Calculated properties

RS-DDH gives AlB₂N₃ [Cm] (P = 2.5 GPa) a calculated Eg of 4.37 eV.
DFT-LDA predicts that In₃SbSe₂ [I4/mmm] (+1.6% uniaxial deformation along [110]) has an average volume per atom of 25.1 A^3/atom.
DSH+SOC predicts that NaLaPbSeTe₂ [Cmcm] has a calculated Eg of 1.32 eV.
r2SCAN meta-GGA predicts that V9Ti2Re [Cmmm] (+3% biaxial strain in the (010) plane, other dimensions held) has an average nearest-neighbor distance ⟨dNN⟩ of 2.597 angstrom, a shortest center-to-vertex distance in the V coordination polyhedron of 2.508 angstrom and a longest V bond length in the first coordination shell of 3.293 angstrom.
optB88-vdW gives ordered W₀.₅Mo₀.₅Pt₂ [P4/mmm] (+2.4% uniaxial deformation along [001]) a density of electronic states g(E) within roughly 0.2 eV on either side of the Fermi level of 0.696 states/eV per atom and a uniaxial stress σ (positive in tension) of 6.652 GPa.
AM05 predicts that YGe₃ [Cmcm] (+2.4% biaxial strain in (010), no Poisson relaxation) has a density of electronic states g(E) within roughly 0.2 eV on either side of the Fermi level of 0.338 states/eV per atom.
HSE06 hybrid DFT predicts that Al₂In₃P₂Sb₃ [R3m] (+3% biaxial strain in (0001), no Poisson relaxation) has a calculated Eg of 0.20 eV.
PET-OMat-S (machine-learned potential) predicts that Cu₂YMgSi₂ [P3̄m1] has a B0 of 91 GPa.
evGW0@r²SCAN predicts that Rb2SnCl6 [P-3m1] has a calculated smallest direct gap of 5.736 eV. As measured, Rb2SnCl6 (Fm-3m) has an optical gap of 4.42 eV (powder, diffuse reflectance).
r²SCAN+D4 gives Ga2SiS [I-42d] (-1% uniaxial strain along [100]) an energy relative to the unstrained structure of 0.462 meV per atom and a uniaxial stress σ (positive in tension) of -0.689 GPa.
HSE06 hybrid DFT gives Ti₂N₂O [C2/m] a unit cell dimension a of 9.605 angstrom, a unit-cell parameter b of 3.986 angstrom, a c lattice constant of 6.147 angstrom, a crystallographic density Dx of 4.306 g/cm3, an average nearest-neighbor distance ⟨dNN⟩ of 1.929 angstrom and a conventional unit cell angle β of 113.7 °.
DFT (PBEsol) gives CdNaPS₄ [I4̄] an average volume per atom of 26.1 A^3/atom.
r2SCAN meta-GGA gives NiZnSi [P42/mmc] an average volume per atom of 13.8 A^3/atom.
r2SCAN meta-GGA gives Ta₄CN [C2/m] a density of electronic states g(E) within roughly 0.2 eV on either side of the Fermi level of 0.378 states/eV per atom, an orientationally averaged unscreened plasma frequency of 5.553 eV and a ρ0λ averaged over transport directions of 11.26 10⁻¹⁶ Ω m².
HSE06 hybrid DFT gives CuGePS [R3m] (+1.12% shear strain between [1-100] and [11-20]) a lowest zone-centre optic mode frequency (negative when imaginary) of 76.65 1/cm.
PET-OMat-S (machine-learned potential) gives ScCdAsSe [R3m] a stiffness matrix element C44 of 8.27 GPa, a Voigt-Reuss-Hill Poisson ratio ν_VRH of 0.414, a longitudinal wave speed cL in a polycrystal of 3.764 km s⁻¹, a vt (polycrystal) of 1.444 km s⁻¹ and a θD from elastic constants of 158.1 K.